{"compound": "SnCuO2", "space_group": "Pm, No. 6", "method": "MACE-MPA-0 (machine-learned potential)", "remark": "without LO-TO splitting", "maximum zone-center phonon frequency (no LO-TO splitting) [cm⁻¹]": 559}
{"compound": "ordered Ge0.5Si0.5C", "space_group": "P3m1, No. 156", "system": "+3.6% biaxial strain parallel to (11-20)", "method": "MACE-MPA-0 (machine-learned potential)", "remark": "without LO-TO splitting", "maximum zone-center phonon frequency (no LO-TO splitting) [cm⁻¹]": 685}
{"compound": "carbon", "system": "sheet, in-plane εxx = εyy = +0.8%", "method": "PET-OMat-S (machine-learned potential)", "remark": "without LO-TO splitting", "maximum zone-center phonon frequency (no LO-TO splitting) [cm⁻¹]": 1507}
{"compound": "2H-tungsten(IV) selenide", "system": "+2% biaxial strain parallel to (0001)", "expt.": "unstrained WSe2 (P63/mmc): highest zone-centre phonon = 310 cm⁻¹ (resonant Raman scattering)", "method": "PBE+D3(BJ)", "remark": "without LO-TO splitting", "maximum zone-center phonon frequency (no LO-TO splitting) [cm⁻¹]": 300}
{"compound": "Ag2PdSn", "space_group": "P4/nmm, No. 129", "method": "PET-OMat-S (machine-learned potential)", "remark": "without LO-TO splitting", "maximum zone-center phonon frequency (no LO-TO splitting) [cm⁻¹]": 156}
{"compound": "Hf2TiO6", "space_group": "Immm", "system": "on the lattice of Hf2ZrO6", "method": "r2SCAN", "remark": "without LO-TO splitting", "maximum zone-center phonon frequency (no LO-TO splitting) [cm⁻¹]": 645}
{"compound": "SnSiC2", "space_group": "P3m1", "method": "PBEsol", "remark": "without LO-TO splitting", "maximum zone-center phonon frequency (no LO-TO splitting) [cm⁻¹]": 842}
{"compound": "CdZnS2", "space_group": "P3m1", "method": "PBE+D3", "remark": "without LO-TO splitting", "maximum zone-center phonon frequency (no LO-TO splitting) [cm⁻¹]": 324}
{"compound": "δ1-molybdenum mononitride", "method": "PBE", "remark": "without LO-TO splitting", "maximum zone-center phonon frequency (no LO-TO splitting) [cm⁻¹]": 484}
{"compound": "CrMoO6", "space_group": "P4mm, No. 99", "method": "PET-MAD-S 1.6 (machine-learned potential)", "remark": "without LO-TO splitting", "maximum zone-center phonon frequency (no LO-TO splitting) [cm⁻¹]": 1020}
{"compound": "MoS2", "system": "sheet, on the lattice of MoSe2", "method": "PBEsol", "remark": "without LO-TO splitting", "maximum zone-center phonon frequency (no LO-TO splitting) [cm⁻¹]": 452}
{"compound": "ordered In0.5Ga0.5Se0.5Te0.5", "space_group": "R3m, No. 160", "system": "-2% biaxial strain parallel to (0001)", "method": "SevenNet-0+D3(BJ) (machine-learned potential)", "remark": "without LO-TO splitting", "maximum zone-center phonon frequency (no LO-TO splitting) [cm⁻¹]": 249}
{"compound": "SrCu2O2", "space_group": "I41/amd, No. 141", "system": "+1.6% biaxial strain parallel to (001)", "method": "PBE", "remark": "without LO-TO splitting", "maximum zone-center phonon frequency (no LO-TO splitting) [cm⁻¹]": 578}
{"compound": "diamond cubic Si", "space_group": "Fd-3m", "expt.": "highest zone-centre phonon = 523 cm⁻¹ (298 K, Raman scattering)", "method": "LDA", "remark": "without LO-TO splitting", "maximum zone-center phonon frequency (no LO-TO splitting) [cm⁻¹]": 520}
{"compound": "YLuCl6", "system": "sheet", "method": "PBEsol", "remark": "without LO-TO splitting", "maximum zone-center phonon frequency (no LO-TO splitting) [cm⁻¹]": 293}
{"compound": "Zr5CN4", "space_group": "C2/m", "method": "MACE-MPA-0 (machine-learned potential)", "remark": "without LO-TO splitting", "maximum zone-center phonon frequency (no LO-TO splitting) [cm⁻¹]": 523}
{"compound": "CoTiCu2", "space_group": "Pmmm", "method": "MACE-MPA-0 (machine-learned potential)", "remark": "without LO-TO splitting", "maximum zone-center phonon frequency (no LO-TO splitting) [cm⁻¹]": 250}
{"compound": "Co2AlNi", "space_group": "Pmmm", "method": "PBE", "remark": "without LO-TO splitting", "maximum zone-center phonon frequency (no LO-TO splitting) [cm⁻¹]": 316}
{"compound": "Mg2TiGeO6", "space_group": "R3, No. 146", "method": "SevenNet-l3i5+D3(BJ) (machine-learned potential)", "remark": "without LO-TO splitting", "maximum zone-center phonon frequency (no LO-TO splitting) [cm⁻¹]": 693}
{"compound": "fluorite-type cobalt disilicide", "method": "LAK", "remark": "without LO-TO splitting", "maximum zone-center phonon frequency (no LO-TO splitting) [cm⁻¹]": 356}
{"compound": "ZrW2Mo", "space_group": "P2/m, No. 10", "method": "PBE", "remark": "without LO-TO splitting", "maximum zone-center phonon frequency (no LO-TO splitting) [cm⁻¹]": 254}
{"compound": "ReMn2Sn", "space_group": "Fm-3m, No. 225", "method": "PET-OMat-S (machine-learned potential)", "remark": "without LO-TO splitting", "maximum zone-center phonon frequency (no LO-TO splitting) [cm⁻¹]": 240}
{"compound": "RbAlSiO4", "space_group": "P63, No. 173", "method": "SevenNet-l3i5 (machine-learned potential)", "remark": "without LO-TO splitting", "maximum zone-center phonon frequency (no LO-TO splitting) [cm⁻¹]": 1059}
{"compound": "Hg2AgF3", "space_group": "P-3m1, No. 164", "method": "SevenNet-0 (machine-learned potential)", "remark": "without LO-TO splitting", "maximum zone-center phonon frequency (no LO-TO splitting) [cm⁻¹]": 281}